First-principles data

mBJ gives ordered Sn0.25Si0.75 (space group Cm, no. 8) (+3% isotropic strain within the (001) plane) a theoretical smallest direct gap of 1.105 eV.

DFT-LDA gives rock-salt SrO (space group Fm-3m) a theoretical smallest direct gap of 3.252 eV. As measured, it has a smallest direct gap of 5.79 eV (at X, at an unstated temperature, by optical measurements, on a single crystal).

GW (G0W0 from r²SCAN) gives Al4NP3 (space group P-4m2, no. 115) a theoretical smallest direct gap of 2.093 eV.

DSH predicts that příbramite (CuSbSe2) (space group Pnma, no. 62) has a theoretical smallest direct gap of 1.309 eV.

hybrid DFT (HSE06) predicts that HfRb2Cl4Br2 (space group I4/mmm, no. 139) has a theoretical smallest direct gap of 4.872 eV.

hybrid DFT (HSE06) predicts that Y2S2Te (space group P-3m1, no. 164) has a theoretical smallest direct gap of 2.914 eV.

rVV10 gives Ga3Tl3SeS2Te3 (space group P1, no. 1) (remark: doubtful) a theoretical smallest direct gap of 0.578 eV.

DFT (r2SCAN) predicts that Li4NaNBr2 (space group R-3m, no. 166) has a theoretical smallest direct gap of 2.101 eV.

hybrid DFT (HSE06) predicts that Zn3HgSTe3 (space group R3m, no. 160) has a theoretical smallest direct gap of 0.549 eV.

SCAN0 predicts that SnZn3Se4 (space group I-42m, no. 121) has a theoretical smallest direct gap of 2.854 eV.

DFT (PBEsol) predicts that ordered In0.8Al0.2P (space group R3m, no. 160) has a theoretical smallest direct gap of 0.892 eV. When In0.8Al0.2P (P63mc) is measured, the band gap is 1.8 eV (nanostructure, 300 K, broad cathodoluminescence peak assigned to the shell).

hybrid DFT (HSE06) predicts that Ga2InSb3 (space group Imm2, no. 44) has a theoretical smallest direct gap of 0.534 eV.

DD-r²SCANH predicts that wurtzite ZnO (space group P63mc) (+1.6% biaxial strain in the (11-20) plane) has a theoretical smallest direct gap of 2.601 eV. Experiment gives unstrained ZnO (P63mc) a band gap of 3.34 eV.

AM05+U gives 3R-AlCuO2 a theoretical smallest direct gap of 3.383 eV.

DFT (r2SCAN) predicts that LiNbO3-type MgTiO3 (space group R3c) (-1% uniaxial strain along [0001]) has a theoretical smallest direct gap of 4.007 eV. When unstrained MgTiO3 (R-3) is measured, the band gap is 3.7 eV (298 K).

MS2 gives Sn3Ge2SiN8 (space group R3m, no. 160) (at a pressure of 6 GPa) a theoretical smallest direct gap of 1.131 eV.

r²SCAN+D3(BJ) predicts that delafossite CuYO2 (space group R-3m, no. 166) (ε_[11-20] = +1%, uniaxial) has a theoretical smallest direct gap of 2.941 eV.

DFT (r2SCAN) gives Hf2N2Se (space group P6_3/mmc, no. 194) a theoretical smallest direct gap of 2.200 eV.

hybrid DFT (HSE06) predicts that Lu2Ac2Te5S (space group Cm, no. 8) (-0.8% isotropic strain within the (010) plane) has a theoretical smallest direct gap of 1.321 eV, an energy relative to the unstrained cell of 1.333 meV/atom and a mean in-plane stress, positive in tension of -0.818 GPa.

HSE06+D3(BJ) gives Hf2PtSe3STe2 (space group Cm) (+1% biaxial strain in the (001) plane) a theoretical smallest direct gap of 1.060 eV.

hybrid DFT (HSE06) predicts that MgLiNaS2 (space group I-4m2, no. 119) has a theoretical smallest direct gap of 3.839 eV.

DFT (r2SCAN) predicts that BaHN (space group I4mm, no. 107) has a theoretical smallest direct gap of 1.983 eV.

PBE0 gives TiK2Cl2I4 (space group C2/m, no. 12) a theoretical smallest direct gap of 2.561 eV.

DD-PBE0+SOC predicts that MgSc2HfO6 (space group R-3) has a theoretical smallest direct gap of 7.381 eV.